Calculated properties

barium iridium oxide (Ba₄Ir₃O₁₀) (Cmce) by r²SCAN => shear elastic modulus 48.1 GPa, modulus of elasticity in tension 126 GPa, Poisson's ratio ν 0.31, crystallographic density D_x 8.41 g/cc, inverse volume compressibility 108 GPa, universal anisotropy index A^U 0.11
TaNi₂ intermetallic (I4/mmm) by r²SCAN => shear elastic modulus 86.4 GPa, modulus of elasticity in tension 231 GPa, Poisson's ratio ν 0.34, crystallographic density D_x 12.8 g/cc, inverse volume compressibility 235 GPa, universal anisotropy index A^U 1.5
Cu5AgP (P4/mmm) by r²SCAN => shear elastic modulus 33.8 GPa, modulus of elasticity in tension 93.5 GPa, Poisson's ratio ν 0.38, crystallographic density D_x 8.21 g/cc, inverse volume compressibility 135 GPa, universal anisotropy index A^U 0.22
cobalt rhodium germanide (CoRhGe₂) (Pmc2₁) by r²SCAN => shear elastic modulus 86.4 GPa, modulus of elasticity in tension 220 GPa, Poisson's ratio ν 0.27, crystallographic density D_x 9.08 g/cc, inverse volume compressibility 155 GPa, universal anisotropy index A^U 0.63
Hf₃Rh₂Pd intermetallic (P4/mmm) by r²SCAN => shear elastic modulus 24.8 GPa, modulus of elasticity in tension 71.2 GPa, Poisson's ratio ν 0.43, crystallographic density D_x 13.4 g/cc, inverse volume compressibility 179 GPa, universal anisotropy index A^U 10
magnesium antimonide (P-3m1) by r²SCAN+rVV10 => shear elastic modulus 20.7 GPa, modulus of elasticity in tension 54.2 GPa, Poisson's ratio ν 0.31, crystallographic density D_x 4.05 g/cc, inverse volume compressibility 47.2 GPa, universal anisotropy index A^U 1.0 [experiment: shear modulus 15.7 GPa (resonant ultrasound spectroscopy), Young's modulus 41 GPa (approximate value), density 4.088 g/cm³ (298 K), bulk modulus 36.4 GPa (resonant ultrasound spectroscopy)]
strontium praseodymium scandium oxide (SrPr₂Sc₂O₇) (I4/mmm) by r²SCAN => shear elastic modulus 73.9 GPa, modulus of elasticity in tension 191 GPa, Poisson's ratio ν 0.29, crystallographic density D_x 5.63 g/cc, inverse volume compressibility 151 GPa, universal anisotropy index A^U 0.10
KAgCO3 (Pcca) by r²SCAN => shear elastic modulus 17.4 GPa, modulus of elasticity in tension 45.6 GPa, Poisson's ratio ν 0.31, crystallographic density D_x 3.99 g/cc, inverse volume compressibility 36.3 GPa, universal anisotropy index A^U 1.8 [experiment: KAgCO3 (phase not stated): density 3.769 g/cm³]
boric oxide (P2₁2₁2₁) by r²SCAN => shear elastic modulus 169 GPa, modulus of elasticity in tension 385 GPa, Poisson's ratio ν 0.14, crystallographic density D_x 3.23 g/cc, inverse volume compressibility 175 GPa, universal anisotropy index A^U 0.20 [experiment: B2O3 (amorphous): Young's modulus 17.5 GPa, Poisson's ratio 0.29 (298 K), density 1812 kg/m³ (298 K), bulk modulus 13 GPa (adiabatic); B2O3 (amorphous, glass): shear modulus 6.55 GPa (298 K)]
B2 lead sulphide by r²SCAN => shear elastic modulus 17.3 GPa, modulus of elasticity in tension 47.6 GPa, Poisson's ratio ν 0.37, crystallographic density D_x 8.26 g/cc, inverse volume compressibility 62.1 GPa, universal anisotropy index A^U 7.2 [experiment: PbS (Fm-3m): Young's modulus 70.2 GPa (300 K, from measured sound speeds, ultrasonic pulse-echo), Poisson's ratio 0.267 (isotropic-solid value); PbS (galena, Fm-3m): shear modulus 32.6 GPa, density 7.597 g/cm³ (298 K), bulk modulus 52.88 GPa (298 K)]
Sc₅RuIr₄ intermetallic (P4/mmm) by r²SCAN => shear elastic modulus 85.5 GPa, modulus of elasticity in tension 221 GPa, Poisson's ratio ν 0.29, crystallographic density D_x 11 g/cc, inverse volume compressibility 176 GPa, universal anisotropy index A^U 0.00
lanthanum palladium germanide (LaPdGe) (I4₁md) by r²SCAN => shear elastic modulus 28.3 GPa, modulus of elasticity in tension 77.3 GPa, Poisson's ratio ν 0.36, crystallographic density D_x 7.60 g/cc, inverse volume compressibility 93.6 GPa, universal anisotropy index A^U 0.21
strontium lanthanum telluride (SrLa₂Te₄) (I-42d) by r²SCAN+rVV10 => shear elastic modulus 27.2 GPa, modulus of elasticity in tension 68.7 GPa, Poisson's ratio ν 0.26, crystallographic density D_x 6.29 g/cc, inverse volume compressibility 48.3 GPa, universal anisotropy index A^U 0.30
NbCu₃Se₂S₂ (Cmm2) by r²SCAN => shear elastic modulus 26.5 GPa, modulus of elasticity in tension 65.5 GPa, Poisson's ratio ν 0.24, crystallographic density D_x 4.85 g/cc, inverse volume compressibility 41.1 GPa, universal anisotropy index A^U 0.46
phosphorus pentabromide (Pbcm) by r²SCAN+rVV10 => shear elastic modulus 4.2 GPa, modulus of elasticity in tension 11.2 GPa, Poisson's ratio ν 0.32, crystallographic density D_x 3.65 g/cc, inverse volume compressibility 10.0 GPa, universal anisotropy index A^U 0.96 [experiment: density 3.57 g/cm³]
La6Al2GeS14 (P3) by r²SCAN => shear elastic modulus 31.2 GPa, modulus of elasticity in tension 80.0 GPa, Poisson's ratio ν 0.28, crystallographic density D_x 4.30 g/cc, inverse volume compressibility 60.5 GPa, universal anisotropy index A^U 0.26